First-principles data

Al4SbP3 (space group P-43m) | HSE06 | computed VBM–CBM gap: 1.16 eV
zinc-blende AlP (space group F-43m) | GW (G₀W₀@PBE) | computed VBM–CBM gap: 2.31 eV [measured: band gap 2.45 eV (300 K)]
zinc-blende BAs, (111) in-plane biaxial strain of +1.6% | optB88-vdW | computed VBM–CBM gap: 1.29 eV [measured: unstrained BAs (cubic (zinc blende), F-43m): band gap 1.82 eV (single crystal, 300 K, UV-visible absorption)]
Na3AgBr4 (space group Pm-3m) | HSE06@PBE | computed VBM–CBM gap: 2.61 eV
dolomite (CaMgC2O6) | HSE06@PBE | computed VBM–CBM gap: 7.27 eV
L12 TiRh3 | PBEsol | computed VBM–CBM gap: 0.00 eV [measured: band gap 0 eV (a metal, no gap)]
rock-salt BaTe (space group Fm-3m), +0.75% uniaxial strain along [110] | HSEsol | computed VBM–CBM gap: 2.18 eV
half-Heusler TaFeSb (space group F-43m) | r2SCAN | computed VBM–CBM gap: 1.08 eV [measured: band gap 0.53 eV (room-temperature FTIR reflectance)]
HgCd2S3 (space group P3m1) | HSE06@PBE | computed VBM–CBM gap: 1.33 eV
zinc-blende InP, uniaxially strained by +1% along [111] | HSE06 | computed VBM–CBM gap: 1.27 eV [measured: unstrained InP (zincblende, F-43m): band gap 1.34 eV (300 K)]
antifluorite K2Se (space group Fm-3m), at 1 gigapascals | PBE0@PBE | computed VBM–CBM gap: 3.91 eV
HfSiC2 (space group P-4m2), +1% biaxial strain in the (001) plane | revPBE | computed VBM–CBM gap: 0.00 eV
antifluorite Rb2S (space group Fm-3m), at 4 gigapascals | GW (G₀W₀@PBEsol) | computed VBM–CBM gap: 3.92 eV
ε-FeSi (space group P213), at 6 gigapascals | HSE03 (remark: doubtful: the step to a band edge, which was taken from another method's bands, may not hold here) | computed VBM–CBM gap: 1.17 eV [measured: FeSi (cubic B20, P213) at ambient pressure: band gap 0.07 eV (single crystal, infrared reflectivity)]
galena (PbS) | GW (G₀W₀@PBEsol) | computed VBM–CBM gap: 0.77 eV [measured: band gap 0.4 eV (298 K)]
wurtzite CdS (space group P63mc), at 1.5 gigapascals | r2SCAN | computed VBM–CBM gap: 1.58 eV [measured: CdS (P63mc) at ambient pressure: band gap 2.4 eV (295 K)]